Computed values

formula; symmetry; system; functional; remark; calculated bandgap [eV]; lab value
ordered Ta₀.₂Nb₀.₈C; #38; on the lattice of TaNb4N5; r²SCAN; -; 0.0; -
TiF₃; -; ultrathin sheet; HSE06; -; 2.9; -
NbRh; #51; +4.5% shear strain between [010] and [100]; PBE; -; 0.0; unstrained NbRh (B19, Pmma): band gap 0 eV (a metal, no gap)
MgGeSb₂; #33; +1% biaxial strain in the (001) plane, other dimensions held; r2SCANh; -; 1.2; -
Ti₃CrMo₂N₆; #174; +0.75% biaxial strain in the (0001) plane; RPBE; -; 0.0; -
SbVN₂Cl₂; -; ultrathin sheet, -0.8% biaxial strain in its plane; PBE; -; 0.0; -
ordered Ni₃Ga₀.₅Al₀.₅; #123; at 1.5 GPa; PBE; -; 0.0; -
GeSi3; P3m1; +3% biaxial strain in the (0001) plane; PBE; -; 0.2; -
WSeTe; #187; -; GW (G0W0@PBEsol); -; 1.0; -
LuScAl₄O₈; #12; -; PBEsol; -; 0.0; -
NaLaZr₂O₆; #121; -; PBE; -; 3.7; -
SrIBr; #129; at 1.5 GPa; LAK; -; 3.4; SrIBr (Pnma) at ambient pressure: optical gap 5.7 eV (78 K)
Ba₂HfPbO₆; #123; -; HSE06@PBE; -; 1.8; -
ordered Sn₀.₂₅Ge₀.₇₅Te; #6; -; rev-vdW-DF2; doubtful: the gap is so narrow that the bands may be crossed or inverted; 0.1; -
Cu₂ScGaO₄; #164; -; GW (G0W0@PBE); -; 2.2; -
Sc₃YGaN₅; #160; -; r²SCAN; -; 0.7; -
ordered Si₀.₅Ge₀.₅; #8; -; PBE; -; 0.5; Si0.5Ge0.5 (alloy, amorphous): optical gap 1.43 eV (film, hydrogenated a-Si,Ge:H, about 50 at.% Ge, magnetron sputtered, Tauc plot)
ZrSi3O8; R3m; -; HSE06; -; 6.1; -
Ga₃AlP₂As₂; #6; +1.6% biaxial strain in the (001) plane; HSE06@PBE; -; 1.7; -
sinoite (Si₂N₂O); -; -2.4% uniaxial strain along [010]; PBE0@PBE; -; 7.2; -
YGaAlN3; Cm; -0.75% uniaxial strain along [001]; HSE06@PBE; -; 3.7; -
ordered Mg₀.₂₅Zn₀.₇₅O; #156; -; HSE06@PBE; -; 3.0; Mg0.25Zn0.75O (alloy, wurtzite, P63mc): band gap 3.8 eV (film, 300 K, optical absorption)
ordered Al₀.₅Sc₀.₅N; #156; -; B3LYP; -; 2.1; -
CoPt₃GeSi₃; #6; at 8 GPa; LAK; -; 0.0; -
ordered W₀.₅Mo₀.₅O₃; #103; -1.6% biaxial strain in the (001) plane; PBEsol; -; 0.9; -
alpha-Ga₂O₃; #167; +2% uniaxial strain along [0001], other dimensions held; GLLB-SC; -; 4.6; unstrained Ga2O3 (α, corundum, R-3c): band gap 5.1 eV
ordered Hf₀.₅Zr₀.₅O₂; #115; on the lattice of HfGeO4; HSEsol; -; 6.0; -
GaB₃N₂As₂; #25; -; HSEsol; -; 0.9; -
La2AuCuSe4; Pma2; -3.6% biaxial strain in the (001) plane; PBEsol; -; 1.1; -
Ge3SiO8; P2; -0.5% biaxial strain in the (001) plane; GLLB-SC; -; 4.9; -
Zr₂NiAuIn; #65; +3.6% shear strain between [001] and [010]; PBE; -; 0.0; -
alpha-quartz SiO₂; -; +3% uniaxial strain along [1-100]; r2SCAN+D3(BJ); -; 6.4; unstrained SiO2 (hexagonal, P3121): band gap 8.9 eV (direct)